Calculated properties

Task: estimate the DFT (r2SCAN) result for Zr10Pb3Sn3 in P-62m, No. 189.
Answer: mean atomic volume 23.2 A^3/atom

Task: estimate the DFT (r2SCAN) result for Cr2TiSe4 in C2/m, No. 12.
Answer: mean atomic volume 20.3 A^3/atom

Q: What does DFT (r2SCAN) give for Li3Sc5O8 in P-4m2, No. 115?
A: The mean atomic volume is 10.1 A^3/atom.

Q: What does r2SCAN+rVV10 give for Tb2O2Se in P-3m1, No. 164?
A: The mean atomic volume is 17.3 A^3/atom.

Task: estimate the DFT (r2SCAN) result for MgHf2N3 in Immm, No. 71.
Answer: mean atomic volume 11.2 A^3/atom

Q: What does DFT (r2SCAN) give for Ta2W5 in I4/mmm?
A: The mean atomic volume is 16.4 A^3/atom.

Q: What does DFT (r2SCAN) give for CoNiSi4 in R-3m, No. 166?
A: The mean atomic volume is 12.7 A^3/atom.

Task: estimate the DFT (r2SCAN) result for ScHf6N in C2/c.
Answer: mean atomic volume 20.1 A^3/atom

Q: What does DFT (r2SCAN) give for Hf6CN5 in C2/m, No. 12?
A: The mean atomic volume is 11.8 A^3/atom.

Task: estimate the DFT (r2SCAN) result for LiScSi2O6 clinopyroxene in C2/c, No. 15.
Answer: mean atomic volume 11.0 A^3/atom
In the lab, it shows a volume of 11.02 Å³/atom (diffraction).

Task: estimate the rev-vdW-DF2 result for AcIrI in R-3m, No. 166.
Answer: mean atomic volume 33.9 A^3/atom

Q: What does r2SCAN+rVV10 give for Ca2Bi10O17 in P1, No. 1?
A: The mean atomic volume is 16.7 A^3/atom.

Task: estimate the r2SCAN+rVV10 result for zinc-blende GeSi.
Answer: mean atomic volume 21.2 A^3/atom

Q: What does DFT (r2SCAN) give for MgZn2BeO4 in I-42m, No. 121?
A: The mean atomic volume is 10.4 A^3/atom.

Q: What does DFT (r2SCAN) give for AgMg2InSe4 in Cm, No. 8?
A: The mean atomic volume is 27.1 A^3/atom.

Task: estimate the DFT (r2SCAN) result for eta-carbide-type Ti4Cu2O.
Answer: mean atomic volume 13.2 A^3/atom
Measurements on Ti4Cu2O (Fd-3m) find a volume of 13.35 Å³/atom (diffraction).